Calculated properties

formula; space group; case; method; remark; result; measured
ferroelectric LiNbO₃; -; (112̄0) face, 10.1 Å slab; PBE; doubtful: it includes the strain energy of another functional's geometry; surface energy 0.91 J m⁻²; -
In₂GaAs₃; Imm2; (100) face, 8.5 Å slab; LDA; -; ionization energy 5.13 eV; -
Ga₆Se₃TeS₂; -; 2D sheet; PBE+D4; -; electron affinity χ 3.58 eV; -
HfZrH4; C2/m; (010) surface, 5.3 Å film; PBEsol; -; E_vac − E_F 2.81 eV; -
SnGe; F-43m; (110) surface, 10.8 Å film, hydrogen-capped; LDA+SOC; -; ionization energy 4.51 eV; -
VTaC₂; R3̄m; -; PBE; -; "density of states within about 0.2 eV of the Fermi energy 0.417 states/eV per atom; average v_F 4.832 10⁵ m/s"; -
Ge₂SiN₄; Cc; neutral Ge-on-Si antisite defect, 28-atom cell, chemical potentials of the pure elements; MACE-MPA-0 (machine-learned potential); -; ΔE_f 2.25 eV; -
GeSi₂N₄; P2₁/m; (010) face, 4.4 Å slab; PBE; -; ionization energy 5.89 eV; -
ZnO; -; (101̄0) face, 5.6 Å slab; SevenNet-0 (machine-learned potential); -; surface energy 0.75 J m⁻²; -
Nb₃Co₈Al; C2/m; -; PBE; -; cell volume per atom 12.3 A^3/atom; -
C14 HfAl2; P63/mmc; Sc substituting for Hf, 1 in 12; PBEsol; -; "lattice constant a 5.213 Å; lattice parameter c 8.656 Å; average distance from the dopant site to its 16 nearest neighbors 3.115 Å; relative variation of the volume per atom 0.339 %"; -
ZnAl₃C₃; R3m; (112̄0) face, 8.4 Å slab; vdW-DF; -; E_vac − E_F 4.72 eV; -
CuAu-ordered GaAlAs2; P-4m2; -; r²SCAN+D3(BJ)-ATM; -; calculated band-gap energy 1.50 eV; -
HfMoN₂O₂; C2/m; -; WC; doubtful: it includes the strain energy of another functional's geometry; E_f -1.65 eV atom⁻¹; -
wurtzite CuH; -; (101̄0) face, 12.2 Å slab; HSE03; -; ionization energy 4.98 eV; -
NbSi₃C₄; P3m1; -; LAK; -; density of states within about 0.4 eV of the Fermi energy 0.270 states/eV per atom; -
KLaTi₂O₆; Pmm2; N-on-O substitution (site 4 of 4), 1/24 substitution; PBEsol; -; "net spin magnetic moment per cell 1 μ_B; maximum spin magnetic moment on a single atom 0.525 μ_B"; -
CdZn3S3Se; Cm; -; HSE06@PBE; -; calculated band-gap energy 2.44 eV; -
CuAu-type MgIn; -; (110) face, 9.3 Å slab; MACE-MPA-0 (machine-learned potential); -; surface energy 0.51 J m⁻²; -
Ga2CO; P3m1; (11-20) surface, 5.0 Å film; PBE+D3(BJ); doubtful; density of states within about 0.2 eV of the Fermi energy 0.177 states/eV per atom; -
Na₂SO₄; Cmcm; -; PET-MAD-S 1.6 (machine-learned potential); -; cell volume per atom 12.3 A^3/atom; volume = 12.57 Å³/atom (diffraction)
Sb₂S₃; R3̄m; 2D sheet, 1-layer; optB88-vdW; doubtful: it includes the strain energy of another functional's geometry; E_f -0.30 eV atom⁻¹; -
In2AlPSb2; P3m1; (11-20) surface, 8.7 Å film; LDA; doubtful: it includes the strain energy of another functional's geometry; surface energy 0.44 J m⁻²; -
Bi2Te3; -; sheet; PBE; -; "average distance from each atom to its closest neighbor 3.003 Å; geometric thickness (center to center of the outermost atoms) 6.582 Å; lattice constant a 4.414 Å; cell length b 11.08 Å; mean Bi–neighbor distance (3 nearest neighbors) 3.041 Å"; -
ordered GaTe₀.₂₅S₀.₇₅; -; 2D sheet; PW91; -; mixing energy relative to isostructural GaS and GaTe sheets 32.04 meV atom⁻¹; -
HfW₅N₆; P3̄1m; (101̄0) face, 8.6 Å slab; PBE; -; E_vac − E_F 4.10 eV; -
ordered Ga₀.₈Al₀.₂As; Cm; neutral vacant Ga site (site 4 of 4), simulation box of 30 atoms; PBEsol; -; "calculated max. energy gap near E_F 0.395 eV; calculated HOMO-LUMO gap 0.000 eV"; Ga0.8Al0.2As (alloy, F-43m): band gap = 1.7 eV (film, host layers of quantum well solar cell)
AgCuAl₂; P6̄m2; (112̄0) face, 7.1 Å slab; SevenNet-0 (machine-learned potential); -; surface energy 0.79 J m⁻²; -
TiSb₂; I4/mcm; -; PBEsol; -; E_f -0.47 eV atom⁻¹; -
pyrite-type RhSe2; Pa-3; -; r2SCAN; -; density of states within about 0.4 eV of the Fermi energy 0.669 states/eV per atom; -
MgZn3O4; P3m1; -; revPBE; -; "calculated max. energy gap near E_F 1.217 eV; calculated HOMO-LUMO gap 1.217 eV"; Mg0.25Zn0.75O (alloy, wurtzite, P63mc): band gap = 3.8 eV (film, 300 K, optical absorption)
Ge; -; (111) face, 16.4 Å slab, dangling bonds saturated with H; r2SCAN; -; electron affinity χ 3.88 eV; -